ZrC [P63/mmc], at 15 GPa; r²SCAN; unit-cell parameter a 3.304 Å; c 5.202 Å; crystallographic density D$_{x}$ 6.971 g/cm3; avg. NN distance r$_{NN}$ 2.309 Å; shortest Zr–neighbor distance in the first coordination shell 2.309 Å; maximum distance from Zr to its first-shell neighbors 2.309 Å [experimental value: ZrC (Fm-3m) at ambient pressure: density = 6.51 g/cm³]
hexagonal Y$_{2}$O$_{3}$ [P$\bar{3}$m1]; PBE; unit-cell parameter a 3.670 Å; c 5.898 Å; crystallographic density D$_{x}$ 5.451 g/cm3; avg. NN distance r$_{NN}$ 2.280 Å; shortest distance between yttrium and a neighbouring atom 2.205 Å [experimental value: Y2O3 (cubic, Ia-3): density = 5 g/cm³ (theoretical density, X-ray and pycnometer)]
monoclinic NaN$_{3}$, external pressure of 1.5 GPa; PBEsol; unit-cell parameter a 5.950 Å; lattice constant b 3.599 Å; c 5.108 Å; crystallographic density D$_{x}$ 2.030 g/cm3; avg. NN distance r$_{NN}$ 1.488 Å; shortest Na–neighbor distance in the first coordination shell 2.410 Å [experimental value: NaN3 (C2/m): a = 6.211, b = 3.658, c = 5.323 Å (on the paper's own axes); NaN3 (hexagonal, R-3m) at ambient pressure: density = 1.846 g/cm³ (293 K)]
Li$_{2}$TaOsO$_{6}$ [R3]; PBEsol; unit-cell parameter a 5.130 Å; c 13.59 Å; crystallographic density D$_{x}$ 7.738 g/cm3; avg. NN distance r$_{NN}$ 1.961 Å